According to LDA, KO2Y (R-3m) (on the lattice of KLaO2) has an elastic constant C33 of 85.11 GPa, an elastic constant C44 of 27.63 GPa, a Poisson's ratio (Hill average) of 0.163, a longitudinal speed of sound in a polycrystal of 5.102 km/s, a transverse speed of sound in a polycrystal of 3.237 km/s and an elastic Debye temperature of 407.9 K.
At the r²SCAN+D4 level, Be (P63/mmc) (at 4.5 GPa) shows a volume of 7.6 Å³ per atom. When Be (P63/mmc) at ambient pressure is measured, the volume is 8.11 Å³/atom (diffraction).
According to GGA-PBEsol, Br5ClCs2Sn (I4mm) has a mean electron mass of 0.37 electron masses.
At the PET-OMat-S (machine-learned potential) level, GeSi2Sn (Fmm2) (-1% uniaxial strain along [010]) shows a volume of 25.9 Å³ per atom.